{"compound": "W3MoSe2Te6", "space_group": "Pm", "method": "optB88-vdW", "calculated electronic band gap [eV]": 0.00}
{"compound": "Al3As2Ga3Sb4", "space_group": "Pmm2", "method": "HSE06@PBE", "calculated electronic band gap [eV]": 0.72}
{"compound": "Au2V3S6Te", "space_group": "P-62m", "system": "on the lattice of Ag2V3S6Te", "method": "DFT-LDA", "calculated electronic band gap [eV]": 0.00}
{"compound": "F2H2LaLi", "space_group": "R3m", "system": "at a pressure of 8 GPa", "method": "DFT (PBEsol)", "calculated electronic band gap [eV]": 2.56}
{"compound": "ordered AlSb0.25As0.75", "space_group": "P-43m", "system": "-0.75% biaxial strain parallel to (001)", "method": "HSE06@PBE", "calculated electronic band gap [eV]": 1.31}
{"compound": "BN", "system": "free-standing 2D crystal, +1.6% equibiaxial in-plane strain", "method": "LDA (VWN)", "calculated electronic band gap [eV]": 4.45}
{"compound": "CoFe2Pt", "space_group": "R3m", "method": "LDA (VWN)", "calculated electronic band gap [eV]": 0.00}
{"compound": "FPSnZn", "space_group": "P4/mmm", "method": "DFT (PBE)", "calculated electronic band gap [eV]": 0.00}
{"compound": "FeI3O9", "space_group": "P6_3", "system": "+2.4% strain applied along the [0001] axis", "method": "DFT (PBE)", "remark": "not the ground state; doubtful", "calculated electronic band gap [eV]": 0.88, "measured": "unstrained FeI3O9 (P63): optical gap 2.1 eV (taken as an indirect gap, at an unstated temperature, by optical absorption)"}
{"compound": "InGaAl2O6", "space_group": "R3", "method": "PBE+D3(BJ)", "calculated electronic band gap [eV]": 2.90}
{"compound": "AuCuO2", "space_group": "R-3m", "system": "at a pressure of 8 GPa", "method": "BLYP", "calculated electronic band gap [eV]": 0.00}
{"compound": "monoclinic ZrO2", "space_group": "P21/c", "method": "GW (G0W0 from PBE)", "calculated electronic band gap [eV]": 5.15, "measured": "band gap 5.5 eV"}